formula	symmetry	case	theory	remark	highest phonon wavenumber at q = 0 (without LO–TO splitting) [cm⁻¹]	observed
Al4PAs2Sb	P-4m2, tetragonal	-	GFN1-xTB (tight binding)	without LO-TO splitting	405	-
MgPb5SSe5	P2/m, monoclinic	under biaxial strain of +3% in the (001) plane	r2SCAN	without LO-TO splitting	203	-
HfMoV4	F-43m, cubic	-	r2SCAN	without LO-TO splitting	343	-
NiRhAl2	R3m	-	PET-OMat-S (machine-learned potential)	without LO-TO splitting	376	-
BaRuCoAs2	I-4m2, tetragonal	-	HSE06	without LO-TO splitting	316	-
Ti4PdAg	Cmmm	-	HSE06	without LO-TO splitting	323	-
wolframite-type GaTaO4	-	under biaxial strain of -2.4% in the (001) plane	PBEsol	without LO-TO splitting	853	-
WC-type ZrTe	-	-	PBEsol	without LO-TO splitting	211	-
CuCdAlS3	Cm, monoclinic	under biaxial strain of -2% in the (001) plane	r2SCAN	without LO-TO splitting	474	-
CrGe4	Im-3m	-	r2SCAN	without LO-TO splitting	329	-
Hg2SeTe	I-42d	on the lattice of Cd2SeTe	PBEsol	without LO-TO splitting	172	-
Nb3Mo3IrAl	R3, rhombohedral	-	MACE-MPA-0 (machine-learned potential)	without LO-TO splitting	266	-
Zr2Cu3	P4/nmm, tetragonal	-	MACE-MPA-0 (machine-learned potential)	without LO-TO splitting	181	-
Rh2PtGa	P4/mmm, tetragonal	keeping the Rh2PtSn lattice	PET-OMat-S (machine-learned potential)	without LO-TO splitting	161	-
SrLaPt2P2	P-3m1, trigonal	-	HSE06	without LO-TO splitting	283	-
CsNa2Bi	Pmmn, orthorhombic	uniaxially strained by -1.5% along [010], zero transverse strain	PBEsol	without LO-TO splitting	180	-
Pd2CuAl3	P-3m1, trigonal	-	HSE06	without LO-TO splitting	287	-
NbPt4	I4/m, tetragonal	-	PBEsol	without LO-TO splitting	180	-
Ni5Ag	P4/mmm, tetragonal	-	PBEsol	without LO-TO splitting	288	-
NbZn2Ga	P4/mmm, tetragonal	ε_[100] = -1.5%, uniaxial	HSE06	without LO-TO splitting	255	-
CaNi4O8	R-3m, rhombohedral	under biaxial strain of +0.5% in the (0001) plane	SevenNet-l3i5 (machine-learned potential)	without LO-TO splitting	545	-
LaScPt2Zn	I-4m2, tetragonal	under biaxial strain of -1.5% in the (001) plane	PET-OMAD-S (machine-learned potential)	without LO-TO splitting	238	-
AgCuZn2	I4/mmm	-	PBEsol	without LO-TO splitting	200	-
Ga2BiSbO8	Immm, orthorhombic	-	MACE-MPA-0 (machine-learned potential)	without LO-TO splitting	690	-
TeICl	P1, triclinic	-	optPBE-vdW	without LO-TO splitting	311	-
CsKIn2O2	Cm, monoclinic	shear strain of +3.6% between the [001] and [010] directions	HSE06	without LO-TO splitting	397	-
La4CuIn3	Pmm2, orthorhombic	ε_[010] = +1%, uniaxial	PBEsol	without LO-TO splitting	171	-
LaBiRuAlO6	R3, rhombohedral	3 GPa	r2SCAN	without LO-TO splitting	736	-
CuInO2	R-3m	on the lattice of CuTlO2	PBEsol	without LO-TO splitting	564	unstrained CuInO2 (3-layer polytype, R-3m): highest zone-centre phonon 678 cm⁻¹ (powder, Raman)
In4GaPSb4	R3m	-	PBEsol	without LO-TO splitting	293	-
BaAg2SnS2Se2	C2, monoclinic	under biaxial strain of -1% in the (001) plane	r2SCAN	without LO-TO splitting	339	-
SrNb2O6	C2/m	-	PBEsol	without LO-TO splitting	843	-